DFT results

* CuFeSc2O5 (space group P-6m2): r²SCAN+U ΔH_f -2.73 eV per atom
* In₂SnO₂ (space group I4/mmm): r²SCAN+rVV10 mean atomic volume 19.9 Å³/atom
* CaLaFe₃O₇ (space group P2₁): r²SCAN magnetization M 0.00 μB per atom
* GeO₂ (space group Pnma): r²SCAN electronic contribution to the dielectric constant from r2SCAN 3.31 [experiment: GeO2 (P42/mnm): electronic permittivity = 4.4 (along c)]
* MgPtMoO6 (space group P21/m): r²SCAN mean atomic volume 12.2 Å³/atom
* CrHfO₅ (space group Pnma): r²SCAN+rVV10 ΔH_f -2.59 eV per atom
* HfO₂ (space group P-31m): the learned potential PET-MAD, at its own relaxed structure and not DFT's V_0 (MLIP-relaxed structure) 12.31 Å³/atom, ML-potential energy of formation for structures optimised with the same potential -3.658 eV per atom, machine-learned force field energy above the hull of competing phases at MLFF-optimised geometries 152 meV/atom [experiment: HfO2 (P21/c): volume = 11.53 Å³/atom (diffraction); HfO2 (phase not stated): formation enthalpy = -1118 kJ/mol, or -3.862 eV/atom (298 K)]
* Li₂Y₂FeS₅ (space group C2/m): r²SCAN magnetization M 0.00 μB per atom
* YGa(BO₃)₂ (space group C2): r²SCAN+rVV10 ΔH_f -2.80 eV per atom
* RbKLiAlF6 (space group Pnma): r²SCAN theoretical bandgap energy 8.67 eV
* CuIn3Si2 (space group Cmcm): r²SCAN magnetization M 0.00 μB per atom
* SnRu₂Se₄ (space group Pca2₁): r²SCAN+rVV10 theoretical bandgap energy 0.17 eV
* LiHo₃S₄ (space group Pm-3m): r²SCAN calculated density 6.49 g/cm³, formation energy ΔE_cp relative to the most competing phases -15 meV/atom, total density of states (TDOS) at E_F 0.20 per eV per atom
* V₃Co₂NiSi₃ (space group Amm2): r²SCAN ΔH_f -0.54 eV per atom
* YF₃ (space group P6₃/m), spin-restricted: r²SCAN+rVV10 mean atomic volume 13.1 Å³/atom [experiment: YF3 (Pnma): volume = 11.95 Å³/atom (diffraction)]
* La2MnCd2P4 (space group P21/m): HSE06 theoretical bandgap energy 0.00 eV